Experiment gives GaP (F-43m) a band gap of 2.26 eV (approximate). According to GW (G0W0@PBE), zinc-blende GaP (F-43m) has a computed VBM–CBM gap of 2.32 eV. At the PBE0@PBE level, cubic K2SnBr6 (Fm-3m) (+1.6% biaxial strain in the (001) plane, other dimensions held) shows a computed E<sub>g</sub> (direct) of 3.049 eV. At the r2SCAN meta-GGA level, trigonal MoHfSi<sub>2</sub>C<sub>4</sub> (P3m1, trigonal) (-2% biaxial strain in the (0001) plane) (remark: doubtful) shows an electronic DOS in a window of about ±0.2 eV centered on the Fermi energy of 0.243 states/eV per atom. Experiment gives CsF (Fm-3m) a volume of 27.11 Å³/atom (diffraction). According to r2SCAN meta-GGA, CsF (F-43m) has a cell volume per atom of 35.6 Å³ per atom.